Ga5P4As in R3m by MACE-MPA-0+D3(BJ) (machine-learned potential) => formation energy -0.4 eV/atom
h-BN in P6_3/mmc, uniaxial [11-20] strain of -0.8% by LDA (remark: doubtful) => hole mass (harmonic mean over directions) 0.867 m_e
KNaTiO3 in C2/c, uniaxial [010] strain of -1.5% by GGA-PBEsol (remark: doubtful) => electron effective mass 3.21 m_e
matlockite-type SrFCl in P4/nmm, -2.4% equibiaxial strain in (001) by HSE06@PBE => theoretical smallest direct gap 7.257 eV
SrHfS3 in P4mm by AM05 (remark: doubtful) => hole mass (harmonic mean over directions) 0.775 m_e
Nb3IrSi4 in Pm by r²SCAN+rVV10 => density of states within about 0.2 eV of the Fermi level 0.488 states/eV per atom
fcc Ni by GGA-PBE => magnetic moment 0.7 μB/atom [observed: saturation moment per atom = 0.6 μB (bulk)]
LaIrSi3 in I4mm by PET-MAD-S 1.6 (machine-learned potential) => volume 18 Å³/atom [observed: volume = 18.04 Å³/atom (diffraction)]
rock-salt YN in Fm-3m by optB88-vdW => shear modulus (Hill average) 125.0 GPa, Young's modulus (Hill average) 299.5 GPa, elastic constant C11 333.0 GPa, elastic constant C12 81.78 GPa, elastic constant C44 124.5 GPa
Nb3AsP2 in C2 by LDA (remark: doubtful: it includes the strain energy of another functional's geometry) => formation energy -1.0 eV/atom
In3GaNSb3 in Pmm2 by GGA-PBE => formation energy 0.2 eV/atom
Li2AuSn in F-43m, -2.4% biaxial strain in the (111) plane by r²SCAN => volume 16 Å³/atom [observed: unstrained Li2AuSn (F-43m): volume = 16.68 Å³/atom (diffraction)]
Pb2RuSnO6 in P4/mmm by GGA-PBE => volume 13 Å³/atom
Zr3Ni3Sb4 in I-43d by GGA-PBEsol => volume 18 Å³/atom [observed: volume = 18.60 Å³/atom (295 K, diffraction)]
In2NTe in R-3m by PET-OMat-S (machine-learned potential) => elastic constant C44 18.90 GPa, Poisson's ratio (Hill average) 0.379, longitudinal speed of sound in a polycrystal 3.707 km/s, transverse speed of sound in a polycrystal 1.634 km/s, elastic Debye temperature 199.2 K
Ni3Ag3Sb2 in P4mm by GGA-PBE (remark: doubtful: it includes the strain energy of another functional's geometry) => formation energy 0.1 eV/atom
SnBi2Se2Te2 in R3m by LDA+SOC (remark: doubtful: it includes the strain energy of another functional's geometry) => formation energy -0.3 eV/atom
Na2BaMgPNO8 in P3, +1.2% uniaxial strain along [11-20] by GGA-PBE => volume 12 Å³/atom
YAlSe3 in R32, -3% biaxial strain in the (0001) plane by PBE0@PBE => theoretical band gap 2.6 eV
L12 LaSn3 by GGA-PBEsol => density of states within about 0.2 eV of the Fermi level 0.583 states/eV per atom
TaWN2 in Imm2, +0.5% equibiaxial strain in (001) by GGA-PBE => volume 11 Å³/atom
CdZnO2 in P-6m2, lattice parameters set to MgZnO2 values by GGA-PBEsol => density of states within about 0.2 eV of the Fermi level 0.028 states/eV per atom
AgIn in P4/mmm, +2.4% equibiaxial strain in (001) by revPBE+D3(BJ) (remark: doubtful) => energy relative to the unstrained cell 6.472 meV/atom
TlGa2Sb3 in I-4m2 by PET-OMat-S (machine-learned potential) => shear modulus (Hill average) 19.79 GPa, Young's modulus (Hill average) 50.53 GPa, elastic constant C11 66.89 GPa, elastic constant C12 17.04 GPa, elastic constant C13 29.57 GPa, elastic constant C33 53.43 GPa